Simulation summary

With r²SCAN+rVV10, we obtain for AgCuSb2S4 (Pmn2_1, no. 31) (remark: without LO-TO splitting) a highest optical phonon frequency at Γ of 341 1/cm.

With r2SCAN meta-GGA, we obtain for TlPt3O4 (Fm-3m) (remark: without LO-TO splitting) a highest optical phonon frequency at Γ of 636 1/cm.

With r2SCAN meta-GGA, we obtain for Cu3In7Sn2S16 (Pmm2, no. 25) (remark: without LO-TO splitting) a highest optical phonon frequency at Γ of 365 1/cm.

With r²SCAN+rVV10, we obtain for RuOsGe3 (Pbcn, no. 60) (remark: without LO-TO splitting) a highest optical phonon frequency at Γ of 335 1/cm.

Calculations on K2NaB3O6 (C2/c, no. 15) with r2SCAN meta-GGA (remark: without LO-TO splitting) yield a highest optical phonon frequency at Γ of 1557 1/cm.

With GGA-PBEsol, we obtain for Na2LiF3 (P-3m1, no. 164) (remark: without LO-TO splitting) a highest optical phonon frequency at Γ of 489 1/cm.

With r2SCAN meta-GGA, we obtain for K2ScTcO6 (Fm-3m, no. 225) (remark: without LO-TO splitting) a highest optical phonon frequency at Γ of 847 1/cm.

Calculations on SrScHO2 (P4/mmm, no. 123) with r2SCAN meta-GGA (remark: without LO-TO splitting) yield a highest optical phonon frequency at Γ of 1734 1/cm.

Calculations on Li5OBr3 (Immm, no. 71) with GGA-PBEsol (remark: without LO-TO splitting) yield a highest optical phonon frequency at Γ of 519 1/cm.

Calculations on TaO2(ClO2) (P321, no. 150) with r²SCAN+rVV10 (remark: without LO-TO splitting) yield a highest optical phonon frequency at Γ of 947 1/cm.

With r2SCAN meta-GGA, we obtain for barium samarium tantalate (Ba2SmTaO6) (Pn-3, no. 201) (remark: without LO-TO splitting) a highest optical phonon frequency at Γ of 818 1/cm.

With r²SCAN+rVV10, we obtain for Pb3IBrF4 (I4mm) (remark: without LO-TO splitting) a highest optical phonon frequency at Γ of 339 1/cm.

Calculations on ScCN2H(CN2) (Cm) with r2SCAN meta-GGA (remark: without LO-TO splitting) yield a highest optical phonon frequency at Γ of 2916 1/cm.

Calculations on pyrite-type zinc disulfide with r2SCAN meta-GGA (remark: without LO-TO splitting) yield a highest optical phonon frequency at Γ of 502 1/cm.

Calculations on NaCdVO4 (Cmcm, no. 63) with r2SCAN meta-GGA (remark: without LO-TO splitting) yield a highest optical phonon frequency at Γ of 900 1/cm.

With r2SCAN meta-GGA, we obtain for KScSe2 (R-3m, no. 166) (remark: without LO-TO splitting) a highest optical phonon frequency at Γ of 279 1/cm.

With r2SCAN meta-GGA, we obtain for NaBaLuF6 (P312, no. 149) (remark: without LO-TO splitting) a highest optical phonon frequency at Γ of 483 1/cm.

With GGA-PBEsol, we obtain for CaAl2C2 (P-3m1) (remark: without LO-TO splitting) a highest optical phonon frequency at Γ of 593 1/cm.

Calculations on Li2PbGeO4 (I-42m) with r2SCAN meta-GGA (remark: without LO-TO splitting) yield a highest optical phonon frequency at Γ of 720 1/cm.

With r²SCAN+rVV10, we obtain for SbTeBr (Pnma, no. 62) (remark: without LO-TO splitting) a highest optical phonon frequency at Γ of 180 1/cm.

Calculations on Bi(CO3)F (Amm2) with HSE06 hybrid DFT (remark: without LO-TO splitting) yield a highest optical phonon frequency at Γ of 1502 1/cm.

Calculations on LuBi(PO4)2 (P3_221, no. 154) with r2SCAN meta-GGA (remark: without LO-TO splitting) yield a highest optical phonon frequency at Γ of 1155 1/cm.

Calculations on La2MgO4 (Cmce, no. 64) with r2SCAN meta-GGA (remark: without LO-TO splitting) yield a highest optical phonon frequency at Γ of 674 1/cm.

Calculations on sulvanite-type copper tantalum selenide with r²SCAN+rVV10 (remark: without LO-TO splitting) yield a highest optical phonon frequency at Γ of 280 1/cm.

With r2SCAN meta-GGA, we obtain for CaSnO3 (Pnma) (remark: without LO-TO splitting) a highest optical phonon frequency at Γ of 725 1/cm.

Experiment gives CuBr (F-43m) a highest zone-centre phonon of 135 cm⁻¹ (77 K, inelastic neutron scattering). With r²SCAN+rVV10, we obtain for gamma-copper(I) bromide (F-43m, no. 216) (remark: without LO-TO splitting) a highest optical phonon frequency at Γ of 141 1/cm.

With r²SCAN+rVV10, we obtain for IrNbO2Cl4 (C2/m, no. 12) (remark: without LO-TO splitting) a highest optical phonon frequency at Γ of 935 1/cm.

Calculations on LiBaCl3 (Imma, no. 74) with r2SCAN meta-GGA (remark: without LO-TO splitting) yield a highest optical phonon frequency at Γ of 314 1/cm.

Calculations on CdTaVO6 (Cm, no. 8) with r²SCAN+rVV10 (remark: without LO-TO splitting) yield a highest optical phonon frequency at Γ of 889 1/cm.

With r2SCAN meta-GGA, we obtain for sodium bismuth titanate (NaBiTi2O6) (Pc, no. 7) (remark: without LO-TO splitting) a highest optical phonon frequency at Γ of 845 1/cm.

As measured, YPO4 (I41/amd) has a highest zone-centre phonon of 1058 cm⁻¹ (Raman). With r2SCAN meta-GGA, we obtain for xenotime YPO4 (I41/amd) (remark: without LO-TO splitting) a highest optical phonon frequency at Γ of 1057 1/cm.

Calculations on Li2InSbS4 (P2/c, no. 13) with r2SCAN meta-GGA (remark: without LO-TO splitting) yield a highest optical phonon frequency at Γ of 302 1/cm.